Within PW91, orthorhombic FeNi3 in Cmmm is found to have a DOS within ~0.2 eV of E_F of 1.003 states/eV per atom, an average Fermi velocity of 2.915 10⁵ m/s, a spin polarisation near the Fermi level of -69.71 % and a maximum site-projected spin moment of 2.685 Bohr magnetons. In experiments on FeNi3 (Cu3Au type (L1_2), Pm-3m), the ordered moment is 2.97 μB (for Fe, 298 K, neutron diffraction and magnetization).
Within BLYP, ZrTi3Si2Ge2 in Pmm2 is found to have a V/N of 18 Å^3/atom.
monoclinic Ag2CoSnO4 in C2/m (opposite spins on successive (110) layers) was studied in PW91+U (remark: doubtful: it includes the strain energy of another functional's geometry), where its energy relative to the ferromagnetically initialized state equals -0.18 meV per Co atom.
Within GGA-PBE, monoclinic AgCu4As3S4 in Pm (ε_biax = -1.5% in the (001) plane) is found to have an a of 5.391 angstrom, a unit-cell parameter b of 3.825 angstrom, a unit-cell edge length c of 11.64 angstrom, a mass density of 4.969 g/cm^3, an average nearest-neighbor distance of 2.279 angstrom and a min. Ag–1NN distance of 2.444 angstrom.
rhombohedral gallium ferrite (FeGaO3) in R32 was studied in r²SCAN, where its maximum site-projected spin moment equals 3.794 Bohr magnetons. Experiment gives FeGaO3 (Pna21) an ordered moment of 4.5 μB (for Fe, Fe2 site).
Within RPBE, rhombohedral ZrHfGeN in R3m is found to have a calculated energy gap of 0.0 eV.
cubic cadmium oxide (CdO) in Fm-3m was studied in rSCAN, where its V/N equals 13 Å^3/atom. In the lab, it shows a volume of 12.94 Å³/atom (diffraction).
Within GGA-PBEsol, GeSi3O8 in C2/m (+2% biaxial strain in the (100) plane) is found to have a V/N of 8 Å^3/atom.
ScVPSb in P63mc was studied in PET-MAD-S 1.6 (machine-learned potential), where its K_0 equals 101 GPa.
Within CHGNet 0.3.0 (machine-learned potential), a sheet of SnGeSe2 (uniaxial ΔL/L_0 = +0.8% along the in-plane direction orthogonal to a shortest lattice vector) (remark: without LO-TO splitting) is found to have an ω_max(Γ) of 169 cm^-1.
rhombohedral IrCo in R-3m was studied in r²SCAN (remark: not the ground state), where its magnetic moment per atom equals 1.3 μB per atom.
Within SevenNet-0 (machine-learned potential), orthorhombic Ti2Co2GeSi in Pmn21 is found to have a G_VRH of 42.92 GPa, a Young's modulus (Voigt–Reuss–Hill average) of 119.0 GPa, a Voigt-Reuss-Hill Poisson ratio ν_VRH of 0.387, a polycrystalline longitudinal sound velocity of 5.981 km/s, an aggregate shear-wave velocity V_S of 2.572 km/s and a Θ_D (elastic) of 364.2 K.
monoclinic AlBNP in Pm was studied in r²SCAN, where its DOS within ~0.2 eV of E_F equals 0.086 states/eV per atom.
rutile tin dioxide was studied in GLLB-SC, where its electron effective mass m* equals 0.25 m_e. When SnO2 (P42/mnm) is measured, the electron mass is 0.3 m_e (density-of-states).
Within PET-OMat-S (machine-learned potential), cubic In3GaAs4 in P-43m is found to have a G_VRH of 26.91 GPa, a Young's modulus (Voigt–Reuss–Hill average) of 68.65 GPa, an elastic stiffness constant C11 of 74.92 GPa, an elastic stiffness constant C12 of 38.92 GPa, an elastic stiffness constant C44 of 35.24 GPa and a Voigt-Reuss-Hill Poisson ratio ν_VRH of 0.275.
tetragonal strontium titanate (SrTiO3) in P4mm was studied in GW (G0W0 from LDA), where its calculated energy gap equals 3.5 eV. As measured, SrTiO3 (Pm-3m) has a band gap of 3.2 eV (298 K).
monoclinic SiCO4 in P2 (ε_biax = -2.4% in the (010) plane) was studied in HSE06@PBE, where its calculated energy gap equals 8.8 eV.
rhombohedral sodium tetrafluoroantimonate (NaSbF4) in R-3m was studied in DFT-LDA (remark: without LO-TO splitting), where its ω_max(Γ) equals 444 cm^-1.
Within GGA-PBEsol, monoclinic Li2NiTiS4 in P2/m is found to have a DOS within ~0.2 eV of E_F of 0.501 states/eV per atom, a spin polarisation near the Fermi level of -22.54 % and a maximum site-projected spin moment of 0.263 Bohr magnetons.
monoclinic MgCdW2O8 in P2 (+3.6% [001] uniaxial strain) was studied in GGA-PBE, where its electron effective mass m* equals 2.23 m_e.
Within GGA-PBEsol, a sheet of ZrSSe (+2% biaxial strain in its plane) is found to have a lowest optical-branch frequency at the BZ center (negative for an imaginary mode) of 114.4 cm^-1.
Within GGA-PBE, orthorhombic Cd3AsP in Cmme is found to have a formation energy per atom of 0.1 eV/atom.
Within DFT-LDA, orthorhombic AgSb in Cmcm is found to have a DOS within ~0.4 eV of E_F of 0.417 states/eV per atom.
Within optB88-vdW, trigonal Hf3Se4Te2 in P3m1 is found to have a V/N of 27 Å^3/atom.
tetragonal Rb5Fe2NiO6 in I-42d was studied in PBE+U, where its formation energy per atom equals -1.4 eV/atom.
monoclinic InGa3Al2N6 in Cm ([100]–[010] shear strain: +1.12%) was studied in PET-OMat-S (machine-learned potential), where its energy difference ΔE with respect to the unstrained lattice equals 0.448 meV atom⁻¹ and its τ equals 1.083 GPa.
Within GGA-PBE, ZnSiN2 in R3m (remark: doubtful) is found to have a direction-averaged optical dielectric constant of 6.368.
monoclinic TaNb3O8 in P2/m was studied in SevenNet-0 (machine-learned potential), where its formation energy per atom equals -2.5 eV/atom.
C14 TiZn2 in P63/mmc (ε_biax = +3% in the (0001) plane) was studied in GGA-PBEsol, where its V/N equals 15 Å^3/atom. As measured, unstrained TiZn2 (P63/mmc) has a volume of 15.19 Å³/atom (diffraction).
Within SevenNet-l3i5 (machine-learned potential), orthorhombic HfWSiPd in Pmmm (under 5 GPa) (remark: doubtful: it relaxed to a cell whose proportions differ from the given one's by over 8%) is found to have a V/N of 16 Å^3/atom.
Within GGA-PBEsol, IrPtSi2 in Pmn21 (-0.75% uniaxial strain along [010]) is found to have a DOS within ~0.2 eV of E_F of 0.128 states/eV per atom, an energy difference ΔE with respect to the unstrained lattice of 0.989 meV atom⁻¹ and a uniaxial stress σ (positive in tension) of -2.920 GPa.
Within PET-OMat-S (machine-learned potential), orthorhombic Hg2Zn3SeTe4 in Imm2 (ε_biax = +3% in the (001) plane) is found to have an energy difference ΔE with respect to the unstrained lattice of 8.076 meV atom⁻¹ and a mean in-plane stress (negative in compression) of 1.352 GPa.